Simulation summary

| Crystal | Space group | Functional | Remark | Volume [Å^3/atom] | experimental value |
|---|---|---|---|---|---|
| tellurium dioxide | Fdd2 | MACE-MPA-0 (machine-learned potential) | doubtful: it relaxed to a cell whose proportions differ from the given one's by over 8% | 16 | TeO2 (P41212): volume 14.70 Å³/atom (diffraction) |
| LiAgAlGaS4 | I-4 | PBEsol | - | 20 | - |
| AgSbTe | C2/m | HSEsol+SOC | - | 28 | - |
| Mg₂Al₂S₃Te₂ | P-3m1 | LDA | - | 23 | - |
| LaPt₃Sb | I4mm | PBEsol | - | 20 | - |
| Sc₅MoN₆ | C2/m | PET-OMat-S (machine-learned potential) | - | 11 | - |
| Te₂BiAsCl₂ | Cm | rVV10 | - | 31 | - |
| Mg₂AgGaSe₃S | Cm | SevenNet-l3i5 (machine-learned potential) | - | 25 | - |
| CdHgV₂O₆ | P1 | HSE06+D3(BJ) | - | 15 | - |
| HfZrNb4Al8 | P4/mmm | PBEsol | - | 17 | - |
| barium zinc oxysulfide | Pca2₁ | PBEsol | - | 21 | BaZnOS (Cmcm): volume 19.47 Å³/atom (240 K, diffraction) |
| TiVRuSi₂ | Pmc2₁ | PBEsol | - | 14 | - |
| vanadium aluminum carbide | R3m | PBEsol | - | 12 | - |
| BaO₆Cl₂ | Fdd2 | SevenNet-0 (machine-learned potential) | - | 18 | - |
| Ta4W5Mo | P4/mmm | r2SCAN | - | 17 | - |
| ordered Mg₁.₅Zn₀.₅In | P4/mmm | r2SCAN | - | 21 | - |
| FeAuSb₄ | P2/m | SevenNet-l3i5 (machine-learned potential) | - | 23 | - |
| Ti₈C₂N₃ | C2/m | PBEsol | - | 12 | - |
| MoReS4 | Cm | r2SCAN+D3(BJ) | - | 18 | - |
| platinum monoboride | Fmmm | PBEsol | - | 14 | PtB (P63/mmc): volume 9.91 Å³/atom (diffraction) |
| InBiO₄ | Cmmm | SevenNet-0 (machine-learned potential) | - | 14 | - |
| Ti₃MoC₄ | R-3m | PBEsol | - | 10 | - |
| Cs3KHf4Te8 | R3m | HISS | - | 33 | - |
| Ag₉Cu | P4/mmm | r2SCAN | - | 17 | - |
| Al₄ZrSiO₁₀ | Amm2 | MACE-MPA-0 (machine-learned potential) | - | 11 | - |
| VFe2SnPb2 | Amm2 | PET-OMat-S (machine-learned potential) | - | 20 | - |
| Sr₂Ca₂SbBiO | I4mm | PBEsol | - | 27 | - |
| SnPS₃ | R-3 | r2SCAN+rVV10 | - | 24 | SnPS3 (P21/c): volume 22.66 Å³/atom (diffraction) |
| PuRh₃ | R-3m | PET-OMat-S (machine-learned potential) | - | 16 | PuRh3 (Pm-3m): volume 16.51 Å³/atom (diffraction) |
| FeRuPd₂Ni₄B₄ | Amm2 | PBEsol | - | 10 | - |
| Sc₈Si | I4/mmm | HSE06 | - | 23 | - |
| InGa2TeSe2 | Cm | rev-vdW-DF2 | - | 28 | - |